First-principles data

LAK run on AgCNS (C2/c), -1.5% biaxial strain in the (100) plane, other dimensions held finished: calculated VBM–CBM gap = 2.86 eV; vs measured: AgCNS (C2/c): band gap = 3.4 eV (powder, nanostructure, diffuse reflectance)
OFR2 run on diiron silicide (P-3m1, trigonal) finished: net magnetization = 0.67 Bohr magnetons per atom
r2SCAN meta-GGA run on Ba2Ir2Al7Tl (P2/m, monoclinic) finished: ρ = 6.483 g/cm³, mean NN distance = 2.700 Å, lattice constant a = 7.885 Å, b lattice parameter = 4.140 Å, c lattice constant = 8.309 Å, β angle of the conventional unit cell = 96.37 deg
r2SCAN meta-GGA run on cesium uranate (I4/mmm, tetragonal), +2.25% biaxial strain in the (001) plane, other dimensions held finished: static dielectric constant = 14.9
r2SCAN+rVV10 run on ZrSn3S7Te (P3m1) finished: average volume per atom = 24.2 Å3/atom
SevenNet-l3i5 (machine-learned potential) run on Pb2P2O5 (Immm, orthorhombic) finished: average volume per atom = 20.1 Å3/atom
DFT (PBEsol) run on Pb2MgSSe2 (I4mm) (remark: doubtful) finished: hole conductivity effective mass (directional harmonic mean) = 0.536 m_e
SevenNet-l3i5 (machine-learned potential) run on CrIr2Ni9 (P4/mmm, tetragonal) finished: C44 = 126.5 GPa, VRH Poisson's ratio = 0.329, isotropic aggregate VP = 5.482 km s⁻¹, transverse acoustic velocity vT in polycrystalline form = 2.765 km s⁻¹, Debye temperature ΘD from the average sound velocity = 410.0 K
r2SCAN meta-GGA run on ordered Mg2Sn0.5Si0.5O4 (P3m1, trigonal), -2% uniaxial strain along [1-100] finished: calculated direct band gap = 3.701 eV
PET-OMat-S (machine-learned potential) run on MgZrCoIn (P4222, tetragonal) finished: formation energy from the elements = -0.02 eV/atom
MN12-SX run on RaPtCl6 (R-3m, rhombohedral), +1.5% biaxial strain in the (0001) plane finished: calculated VBM–CBM gap = 3.35 eV
DFT (PBEsol) run on Ba2PbTiO6 (Fm-3m) finished: effective mass of electrons = 0.37 m_e
DFT (PBEsol) run on magnesium acetylide (P42/mnm, tetragonal), +1.6% biaxial strain in the (001) plane finished: average volume per atom = 12.9 Å3/atom
HSE06 hybrid DFT run on barium magnesium fluoride (Cmcm, orthorhombic) finished: maximum distance from Ba to its first-shell neighbors = 3.015 Å
WC run on dichromium carbide (I4/mcm, tetragonal) finished: average volume per atom = 8.8 Å3/atom
r2SCAN meta-GGA run on BaGe3Te4 (Pm, monoclinic), +1.5% biaxial strain in the (100) plane, other dimensions held finished: effective mass of electrons = 0.33 m_e